When hexagonal C7PbSi4 in P-6, No. 174 (P = 2 GPa) is calculated with HSE06@PBE, the calculated band gap is 0.80 eV. We ran PBE+D3 on α-cristobalite silica in P4_12_12, No. 92 and found that its calculated band gap is 5.64 eV. Experiment gives SiO2 (hexagonal, P3121) a band gap of 8.9 eV (direct). When KRbAl2Ge2O8 in P3 (+3% biaxial strain in the (0001) plane, other dimensions held) is calculated with HSE06, the calculated band gap is 5.14 eV. We ran HSE06@PBE on ferroelectric orthorhombic hafnium oxide and found that its calculated band gap is 6.37 eV. When HfO2 (P21/c) is measured, the band gap is 5.9 eV. We ran HSE06@PBE on γ-silicon nitride and found that its calculated band gap is 4.75 eV. In the lab, it shows a band gap of 5.05 eV (γ, spinel). We ran HSE06 on Ga2B3As5 in R3m and found that its calculated band gap is 0.90 eV. When trigonal palladium thiophosphate in P-3m1, No. 164 (uniaxial [1-100] strain of +3%, laterally clamped) is calculated with HSE06@PBE, the calculated band gap is 2.55 eV. Measurements on unstrained Pd3P2S8 (P-3m1) find an optical gap of 2.2 eV (approximate value). When rhombohedral BrKO3 in R3m, No. 160 is calculated with PBE0@PBE, the calculated band gap is 6.29 eV. We ran PW91 on hexagonal N3NbTiV in P-6m2, No. 187 (P-6m2 chemical order, 14% hetero-pairs) and found that its calculated band gap is 0.00 eV. When orthorhombic O6PbSr2Zr in Amm2, No. 38 is calculated with HSE06, the calculated band gap is 1.83 eV. We ran PBEsol on orthorhombic AgBiCd2O4 in Pmc2_1, No. 26 and found that its calculated band gap is 0.63 eV. When Ga2AlAs3 in I-4m2 is calculated with GW (G₀W₀@PBE), the calculated band gap is 1.39 eV. When a sheet of Sb2PCl2I is calculated with HSE06, the calculated band gap is 1.54 eV. We ran PBE0@PBE on rhombohedral CdGe2O6Zn in R3, No. 146 (P = 10 GPa) and found that its calculated band gap is 4.83 eV. We ran LDA on trigonal cobalt aluminide in P3m1, No. 156 and found that its calculated band gap is 0.00 eV. When CoAl (Pm-3m) is measured, the band gap is 0 eV (metallic, no gap). When orthorhombic O9TeW2 in Cmmm, No. 65 (P = 10 GPa) is calculated with LDA, the calculated band gap is 0.30 eV. We ran rSCAN on GaAlPAs in R3m (+1% biaxial strain in the (11-20) plane) and found that its calculated band gap is 1.54 eV. When InGa4PSb4 in R3m (+2% biaxial strain in the (10-10) plane) is calculated with PBEsol, the calculated band gap is 0.00 eV. When NaYbS2 in R-3m is calculated with PBE (remark: 4f levels left out), the calculated band gap is 2.38 eV. In experiments on it, the optical gap is 2.7 eV (roughly, at an unstated temperature, by optical absorption). We ran r2SCAN+D3(BJ) on trigonal BiClCuP in P3m1, No. 156 and found that its calculated band gap is 0.64 eV. When Mg3CdGe4O8 in Pm is calculated with HSE06@PBE, the calculated band gap is 2.32 eV. We ran B3LYP on CsSnIBr2 in P4/mmm (+2% uniaxial strain along [110]) and found that its calculated band gap is 1.56 eV. Experimentally, unstrained CsSnIBr2 (alloy, Pm-3m) has a band gap of 1.65 eV (optical absorption onset). When cubic KNaO in F-43m, No. 216 (P = 20 GPa) is calculated with GW (G₀W₀@PBE), the calculated band gap is 4.47 eV. We ran PBEsol on monoclinic Hf4SSe6Te in Pm, No. 6 (+2.4% isotropic strain within the (001) plane) and found that its calculated band gap is 0.00 eV. We ran HSE06@PBE on quartz-type gallium phosphate and found that its calculated band gap is 6.57 eV. As measured, it has a band gap of 7.1 eV. We ran HSE06@PBE on monoclinic AsBrZn2 in P2, No. 3 (-0.8% isotropic strain within the (001) plane) and found that its calculated band gap is 1.06 eV. We ran GW (G₀W₀@PBE) on cubic indium fluoride in Pm-3m, No. 221 and found that its calculated band gap is 7.59 eV. In experiments on InF3 (R-3c), the band gap is 8.2 eV. We ran LDA on MgSiO3 in Pbcn (-4.5% biaxial strain in the (010) plane, other dimensions held) and found that its calculated band gap is 5.17 eV. Experiment gives unstrained MgSiO3 (enstatite, Pbca) a band gap of 8.8 eV (300 K, normal-incidence specular reflectance). We ran PBE on tetragonal GaSb2Tl in P4/mmm, No. 123 and found that its calculated band gap is 0.00 eV. We ran SCAN on orthorhombic AlAs4GaIn2 in Pmm2, No. 25 (-1.6% isotropic strain within the (100) plane) and found that its calculated band gap is 0.60 eV. We ran PBE0@PBE on monoclinic GaInSSe in Pm, No. 6 (uniaxial [100] strain of +0.75%) and found that its calculated band gap is 2.04 eV. We ran PBEsol on CrSi2 in P6422 (+1.2% uniaxial strain along [0001]) and found that its calculated band gap is 0.35 eV. Experimentally, unstrained CrSi2 (C40 hexagonal, P6222) has a band gap of 0.35 eV (indirect).